Simulation summary

r2SCAN meta-GGA gives the potassium sodium titanium oxide KNaTiO₃ (I4mm, #107) a static dielectric constant of 26.7.
phonons alone in r2SCAN, at 300 K gives CeMg2Si2-type BaPd₂As₂ a mean free path of electrons at 300 K in r2SCAN of 9.3 nm.
HSE06 hybrid DFT gives the calcium cadmium tin oxide CaCdSn₂O₆ (Imm2, #44) a net magnetic moment of 0.00 μB/atom.
r2SCAN meta-GGA gives K3Nb3O6(BO3)2 (P31m) (remark: without LO-TO splitting) a highest zone-center phonon frequency of 1329 cm-1.
r2SCAN meta-GGA predicts that the osmium iridium boride OsIrB₂ (P6̄m2, #187) has a volume of 10.5 Å³/atom.
full matrix elements in PBEsol, on HSE06's bands predicts that KNbTe2 (P63/mmc) (carriers: electrons) has an electron mobility from full matrix elements of 79 cm²/(V s).
r2SCAN meta-GGA predicts that Heusler ScNi₂In has a net magnetic moment of 0.00 μB/atom.
HSE06 hybrid DFT predicts that CaB2S4 (R-3) has a net magnetic moment of 0.00 μB/atom.
DFT (PBEsol) predicts that Ra2RhH4 (I4/mmm) has a density of 7.13 g/cm³ and a states at Fermi level of 0.31 per eV per atom.
linear response in PBEsol gives CsIrPtAs2 (I-4m2) an electron-phonon coupling λ of 0.82.
r2SCAN+rVV10 predicts that YPS (P21/m) has a volume of 19.5 Å³/atom.
r2SCAN+D4 predicts that α-germanium monotelluride (R3m, #160) has a holes' least distance to the next band, among the states near their edge of 1.49 eV, a hole mass in the lightest direction of 0.19 mₑ, a hole mass in the heaviest direction of 0.26 mₑ, a holes' distance to the next band at their edge of 1.65 eV and a mean electron mass within the layers of 0.36 mₑ. Experimentally, it has a hole mass of 0.3 m_e (2e+20 carriers per cm³, density-of-states).
r2SCAN+rVV10 gives CsAu3Se2 (P-3m1) a mean electron effective mass of 0.35 m_e.
DFT (PBEsol) gives PdOsP₂Se₂ (P2₁, #4) a volume of 16.7 Å³/atom.
r2SCAN meta-GGA predicts that the barium silver arsenide BaAg₄As₂ (Cmmm, #65) (spin-unpolarized) has a density of 7.84 g/cm³, a cohesive energy of 3.15 eV/atom and a states at Fermi level of 0.286 per eV per atom.
r2SCAN+rVV10 gives CsAgSi₂Cl₆ (Fm3̄m, #225) a volume of 25.1 Å³/atom.
r2SCAN meta-GGA gives delafossite copper scandium oxide (R3̄m, #166) (temperature: 300) a lattice thermal conductivity in its best direction at 300 K by the Boltzmann equation in r2SCAN of 28.63 W/(m K), a mean lattice thermal conductivity with one isotope of each element at 300 K by the Boltzmann equation in r2SCAN of 22.67 W/(m K), a share of the heat-carrying phonons' scattering that is by four-phonon collisions at 300 K by the Boltzmann equation in r2SCAN of 19 % and a free path beyond which half of the heat is carried at 300 K by the Boltzmann equation in r2SCAN of 69.5 nm.
r2SCAN meta-GGA predicts that the potassium beryllium phosphide K₄BeP₂ (R3̄m, #166) has an electronic permittivity of 3.98.
r2SCAN+rVV10 gives La2PCl (R-3m) a formation energy of -2.01 eV/atom.
HSE06 hybrid DFT predicts that NaBiTi₂O₆ (bismuth sodium titanate) (R3, #146) has a theoretical least direct gap of 4.28 eV and a density of 6.01 g/cm³. As measured, Na0.5Bi0.5TiO3 (alloy, R3c) has an optical gap of 3.03 eV (ceramic, direct-gap Tauc extrapolation, UV-visible Tauc plot). As measured, Na0.5Bi0.5TiO3 (alloy, rhombohedral perovskite, R3c) has a density of 6.01 g/cm³ (ceramic, X-ray density, powder XRD Rietveld).
PBEsol, quasi-harmonic to first order gives the barium rhodium phosphide BaRhP (P2₁3, #198) a mean linear thermal expansion at 300 K by PBEsol of 8.4 10⁻⁶/K, a mean linear thermal expansion from 300 to 1000 K by PBEsol of 8.9 10⁻⁶/K, a mean Grüneisen parameter at 300 K by PBEsol of 1.30 and a thermal pressure coefficient at 300 K by PBEsol of 2.26 MPa/K.
r2SCAN meta-GGA gives the rubidium copper titanium oxide Rb₃CuTiO₄ (C2/m, #12) a net magnetic moment of 0.00 μB/atom.
an optimally tuned hybrid (PBE-based, with a spin-orbit correction) gives the potassium indium chloride KInCl₄ (I4₁/a, #88) a theoretical excess of the least direct gap over the band gap, by the optimally tuned hybrid of 0.00 eV.
r2SCAN meta-GGA predicts that intermetallic SrPdGa (Pnma, #62) has a volume of 22.3 Å³/atom.
the Bethe-Salpeter equation (on r2SCAN's bands) predicts that Y₂O₂S (yttrium oxysulphide) (P6₃/mmc, #194) has a binding energy of the lowest singlet exciton by the Bethe-Salpeter equation of 0.310 eV, a height of the first bright exciton above the lowest singlet of 47 meV, a total oscillator strength of the first bright exciton of 0.29 per nm³, a best-polarised oscillator strength of the first bright exciton of 0.4 per nm³ and a height of the lowest singlet exciton above the lowest triplet of 33.9 meV.
r2SCAN+rVV10 predicts that La₃B₂N₄ (Immm, #71) has a spin polarisation of the current, negative for the minority spin of 0.0 %, a root-mean-square Fermi velocity of 5.32 10⁵ m/s, a lowest plasma frequency of any direction of 1.85 eV, a resistivity times mean free path of 44.5 10⁻¹⁶ Ω m², a resistivity times mean free path, along the best axis of 32.6 10⁻¹⁶ Ω m² and a resistivity times mean free path, along the worst axis of 75.5 10⁻¹⁶ Ω m².
r2SCAN meta-GGA predicts that ordered Ge₀.₅Si₀.₅O₂ (Cmmm, #65) has a formation energy of -2.33 eV/atom.
G₀W₀@r2SCAN (with r2SCAN's spin-orbit coupling added) predicts that InBO₃ (indium orthoborate) (Pnnm, #58) has a theoretical least direct gap by G0W0 with spin-orbit coupling of 5.53 eV and a theoretical excess of the least direct gap over the band gap by G0W0 with spin-orbit coupling of 0.05 eV.
DD-r2SCANH gives CaMgSi (calcium magnesium silicide) (P4/nmm, #129) a theoretical band gap of 0.47 eV. Experimentally, CaMgSi (Pnma) has a band gap of 0.26 eV (photoemission).
r2SCAN meta-GGA gives the tantalum rhenium carbide Ta₄ReC₅ (R3m, #160) a formation energy of -0.42 eV/atom.
derived from G₀W₀@r2SCAN predicts that YP5 (P21/m) has a theoretical band gap by G0W0 of 0.77 eV.
r2SCAN meta-GGA predicts that the lithium indium sulfide Li₁₆In₂S₇ (I4/mmm, #139) has a density of 2.30 g/cm³, an energy above competing phases of 42 meV/atom, a cohesive energy of 3.32 eV/atom and a states at Fermi level of 0.07 per eV per atom.